RhLaGe (P4/nmm) by PBEsol => V/N 21.1 A^3/atom
Ni2VSi3 (P-4m2) by HSE06 => V/N 13.1 A^3/atom
RhRuLaAs₂ (I4̄m2) by r2SCAN => V/N 19.3 A^3/atom
ordered In₀.₅Ga₀.₅Al₂PBi₂ (Cm) by rev-vdW-DF2 => V/N 29.5 A^3/atom
AuAgCuZn (F-43m) by LDA => V/N 14.1 A^3/atom
AlTa₄Ge (I422) by PBEsol => V/N 16.6 A^3/atom
SrPtO3 (Imma), -2% biaxial strain in the (100) plane by MACE-MPA-0 (machine-learned potential) => V/N 12.9 A^3/atom
Sn₃Ni₂Cu₄Sb₃ (R32), biaxially strained by +2% in the (112̄0) plane by HSE06 => V/N 18.6 A^3/atom
SnPbSeTe (C2/m) by MACE-MPA-0 (machine-learned potential) => V/N 31.5 A^3/atom
PbNaSb (P4/nmm) by r2SCAN => V/N 34.2 A^3/atom
anti-ThCr2Si2-type BiGd₂O₂, +0.5% [001] uniaxial strain by BEEF-vdW => V/N 21.7 A^3/atom
Co₃N (P6̄m2) by PBEsol => V/N 9.2 A^3/atom
ordered Sc₀.₅Al₀.₅N (P4/nmm), under 3 GPa by HSE06 => V/N 9.8 A^3/atom
SiC (P3m1), biaxially strained by +3% in the (112̄0) plane by LDA => V/N 10.8 A^3/atom; vs measured: unstrained SiC (R3m): volume = 10.33 Å³/atom (diffraction)
V₂LuYSe₈ (I4̄), biaxially strained by -0.75% in the (001) plane by BLYP => V/N 26.6 A^3/atom
Mg₃CaSe₄ (Cm), under 1 GPa by r2SCAN => V/N 25.8 A^3/atom
ordered PbSi₁.₅Ge₂.₅ (R3m) by r2SCAN => V/N 25.2 A^3/atom
VP₂ (C2/m) by HSE06 => V/N 13.2 A^3/atom
Ag₂KSbSe₄ (I4̄2m), biaxially strained by +1% in the (100) plane by r2SCAN => V/N 29.2 A^3/atom
SnGe3 (I-42d) by GFN1-xTB (tight binding) => V/N 25.9 A^3/atom
PdCu₂Mg₆ (P3̄m1) by MACE-MPA-0 (machine-learned potential) => V/N 17.9 A^3/atom
ordered Sc₀.₅In₀.₅N (R3̄m) by PET-OMAD-S (machine-learned potential) => V/N 11.8 A^3/atom
SnPt₆Nb (P4/mmm) by PBEsol => V/N 15.8 A^3/atom
ordered In₀.₅Ga₀.₅P₀.₂₅As₀.₇₅ (R3m), biaxially strained by +2% in the (101̄0) plane by PBEsol => V/N 25.4 A^3/atom
CaSrSF₂ (P4/mmm), 2:2 superlattice by r2SCAN => V/N 17.9 A^3/atom
Pb3Hg2SeTe4 (R-3m) by MACE-MPA-0 (machine-learned potential) => V/N 31.7 A^3/atom
ScTi2Al4 (I4/mmm) by PBEsol => V/N 17.2 A^3/atom
Ag₂PdY₃ (P4/mmm) by r2SCAN+SOC => V/N 23.0 A^3/atom
ordered Si₀.₅Ge₀.₅N (Pmn2₁) by r2SCAN => V/N 13.6 A^3/atom
ordered Ba₀.₇₅Sr₀.₂₅PtNi (Pmm2) by r2SCAN => V/N 19.3 A^3/atom
ordered Cs₀.₅Rb₀.₅K₀.₇₅Na₀.₂₅S (Fmm2) by r2SCAN => V/N 33.7 A^3/atom
B₃N₂P (Imm2) by MACE-MPA-0 (machine-learned potential) => V/N 8.1 A^3/atom